Simulation summary

formula  symmetry  lab value  functional  result
B2 AgSc  -  volume 19.86 Å³/atom (diffraction)  AM05  cell volume per atom 19.4 Å3/atom
rubidium tetrachlorocuprate  Cmce  -  B3LYP  spin magnetic moment μ_S on the copper atom 0.61 μB